At the r²SCAN level, the (10-12) surface of Zr5Ga3C (space group P63/mcm) shows a workfunction of 4.02 eV.
At the r²SCAN level, the (100) surface plane of Ba-Zn-Ga compound Ba₃Zn₂Ga (space group C2/c) shows a workfunction of 2.30 eV.
According to r²SCAN+rVV10, the (21̄1̄1) surface plane of Pd₂AuTe₆ (palladium gold telluride) (space group P3̄1m) has a workfunction of 5.14 eV.
In experiments on the (110) surface of Nb (Im-3m), the work function is 4.63 eV ((110) face). At the r²SCAN level, the (110) surface plane of Nb shows a workfunction of 4.58 eV.